Calculated properties

compound  symmetry  case  lab value  method  result
Sr₄CaO₅  I4/m  -  -  N12-SX  calculated smallest direct gap 5.035 eV
BaSeS  Cmcm  -  -  HSEsol  calculated smallest direct gap 1.976 eV
LiCl  P63/mmc  (11-20) surface, 10.6 Å film  bulk LiCl (NaCl structure, Fm-3m): band gap = 9.4 eV  DFT-HSE06  calculated smallest direct gap 7.411 eV
Cs2PbF2Cl2  I4/mmm  (100) surface, 12.2 Å film  -  DFT-HSE06  calculated smallest direct gap 4.587 eV
AgAs₂  P2₁/c  -  -  DFT-HSE06  calculated smallest direct gap 1.244 eV; hole mass (harmonic mean over directions) 0.423 m_e
(010)-oriented Cd₃Zn₂S₃Te₂ surface  Cm  film thickness 6.3 Å  -  DFT-HSE06  calculated smallest direct gap 2.663 eV
Ba3Sc2Bi4  C2/m  (110) surface, 13.8 Å film  -  DFT-HSE06  calculated smallest direct gap 0.980 eV
Cd₂ZnSeTe₂  Cmc2₁  -  -  sX-LDA  calculated smallest direct gap 1.398 eV
(010)-oriented Cd₃ZnS₃Se surface  Cm  film thickness 10.2 Å  -  optB88-vdW  calculated smallest direct gap 1.662 eV
Ga5PAs3Sb  Imm2  (010) surface, 8.1 Å film  -  DFT-PBEsol  calculated smallest direct gap 0.683 eV
Cu2GeS3  Cmc21  (100) surface, 11.0 Å film  bulk Cu2GeS3 (Cc): band gap = 1.59 eV (exciton photoluminescence)  r²SCAN+rVV10  calculated smallest direct gap 1.112 eV
Sr₅Se₄Te  I4/m  -  -  BEEF-vdW  calculated smallest direct gap 2.560 eV
(101̄0)-oriented Fr₂ThI₆ surface  P3̄m1  film thickness 21.8 Å  -  HISS  calculated smallest direct gap 4.452 eV
Pb₅S₂I₆  C2/m  freestanding sheet, 2-layer-thick film  bulk Pb5S2I6 (C2/m): optical gap = 2.0 eV (single crystal, 298 K, approximate value, reflectance)  rVV10  calculated smallest direct gap 1.849 eV
CaB₂C₂  I4/mcm  -  -  DFT (LDA)  calculated smallest direct gap 0.711 eV
BSi₂As  I4̄2d  -  -  LAK  calculated smallest direct gap 0.608 eV
TiRhAs  -  film with its surfaces parallel to the (110) planes, thickness ≈ 8 Å, indices referred to the ordered cell  -  HSE03  calculated smallest direct gap 0.444 eV
2H-YCuO2  P63/mmc  (11-20) surface, 5.3 Å film  -  DFT-HSE06  calculated smallest direct gap 3.153 eV
NbOBr₂  P1̄  freestanding sheet, 1 ML  -  HSE12s  calculated smallest direct gap 2.074 eV
As  P3̄m1  freestanding sheet, 4-layer-thick film  bulk As (Cmce): band gap = 0.29 eV (quoted from a scanning tunnelling study)  r²SCAN+D4  calculated smallest direct gap 1.347 eV
CuVO₃  Cm  -  -  vdW-DF2  calculated smallest direct gap 1.126 eV
BaSrCdAs₂  Cmc2₁  -  -  DFT-r2SCAN  calculated smallest direct gap 0.970 eV
Ba₂BiI  R3̄m  -  -  HISS  calculated smallest direct gap 1.670 eV; hole mass (harmonic mean over directions) 0.584 m_e
MgBiS₂Br  -  film with its surfaces parallel to the (100) planes, thickness ≈ 13 Å, indices referred to the ordered cell  -  DFT-HSE06  calculated smallest direct gap 2.072 eV